AuCuSr4As2 (space group P4/mmm) | HSE06 hybrid DFT | theoretical band gap 0.39 eV
Al2Ag4Y3 (space group C2/m) | r2SCAN meta-GGA | DOS near E_F (about ±0.2 eV) 0.602 states/eV per atom
NbCr4Al3 (space group P4/mmm) | rVV10 (remark: without LO-TO splitting) | maximum zone-center phonon frequency (no LO-TO splitting) 326 cm^-1
SrPtO3 (space group P63/mmc) | HSE06 hybrid DFT | mean atomic volume 14.0 Å³/atom
Si2CGe (space group Pmc21) | r2SCAN meta-GGA | mean atomic volume 15.0 Å³/atom
SrCaNi8Sn4 (space group I422), +1.6% biaxial strain in the (110) plane | r2SCAN meta-GGA | mean atomic volume 16.8 Å³/atom
ordered FrZn0.5Cd0.5As (space group P-6m2) | HSE06 hybrid DFT | mean atomic volume 34.5 Å³/atom
Pt2Hf (space group I4/mmm) | SOGGA | formation energy -1.01 eV per atom
SnPb3S2Se2 (space group Pmm2) | SOGGA (remark: without LO-TO splitting) | maximum zone-center phonon frequency (no LO-TO splitting) 200 cm^-1
Ga2SbP (space group Pmc21) | GW (G₀W₀@HSE06) | theoretical band gap 1.11 eV
PtIrRaO6 (space group P312) | r2SCAN meta-GGA (remark: doubtful) | mean atomic volume 16.0 Å³/atom
Pt2NdSiGe (space group I4mm), under +1.2% shear between [001] and [100] | DFT (PBEsol) | average nearest-neighbor distance 2.575 Å | distance from silicon to the closest atom in its first coordination shell 2.424 Å | maximum distance from Si to its first-shell neighbors 2.427 Å
rocksalt hafnium nitride (space group Fm-3m) | MACE-MPA-0 (machine-learned potential) | bulk modulus B 283 GPa [observed: bulk modulus = 260 GPa]
RhV7 (space group I4/mmm) | DFT-LDA (remark: doubtful: it includes the strain energy of another functional's geometry) | formation energy -0.19 eV per atom
Zn3Mg3S2Se4 (space group P3m1) | DFT (PBEsol) | bulk modulus B 59 GPa
Li2SrGeSe4 (space group I-42m), at 1.5 GPa | SCAN | mean atomic volume 23.3 Å³/atom
germanium diselenide (GeSe2) (space group Pa-3) | rev-vdW-DF2 | bulk modulus B 44 GPa
NiCo3Rh8Mo4 (space group Cm) | DFT (PBEsol) | DOS near E_F (about ±0.4 eV) 0.839 states/eV per atom | spin polarisation near the Fermi level -2.66 % | highest spin moment of any atom 0.741 Bohr magnetons
Li5PTe (space group P4/mmm) | HSE12 (remark: doubtful) | hole effective mass (harmonic mean over directions) 0.505 m₀
SnZrPb2O6 (space group P4/mmm) | MS1 | strong-absorption onset (α = 10 μm⁻¹) 3.721 eV | R(589 nm) 20.14 % | n(589 nm) 2.628 | k (589 nm) 0.000 | n(193 nm) 2.311 | k (193 nm) 2.067
Al3In3P4As2 (space group P3m1) | HSE06 hybrid DFT (remark: doubtful: it includes the strain energy of another functional's geometry) | formation energy -0.48 eV per atom
LuSiO (space group R-3m), under +2.25% shear between [11-20] and [1-100] | r2SCAN meta-GGA | average electron effective mass 0.27 m₀
Zn2BePbSe4 (space group P3m1) | HSE06 hybrid DFT | theoretical minimum direct energy gap 1.899 eV | hole effective mass (harmonic mean over directions) 0.446 m₀
ZnHg2Pb2Se5 (space group I-4m2) | PET-MAD-S 1.6 (machine-learned potential) (remark: without LO-TO splitting) | maximum zone-center phonon frequency (no LO-TO splitting) 191 cm^-1